compound  space group  method  volume [Å³ per atom]  experimental value
Pd2Au2AgCu2  C2/m  PET-OMat-S (machine-learned potential)  15.4  -
Y₂Ir₃Rh  R-3m  LDA  17.2  -
Ni₂CuIn₂  P-3m1  r²SCAN  15.8  -
Mo₄S₂Te₅Se  Pm  SCAN+rVV10  22.9  -
Ti3PdPt2Ge2Si  Amm2  PET-OMat-S (machine-learned potential)  15.6  -
YbBr₂ (ytterbium(II) bromide)  Pnnm  GGA-PBEsol  30.7  volume 33.46 Å³/atom (diffraction)
FeGe₂ (iron digermanide)  P4₂/mnm  r²SCAN  16.4  -
Ba₃PbV₂O₈  Amm2  GGA-PBEsol  14.2  -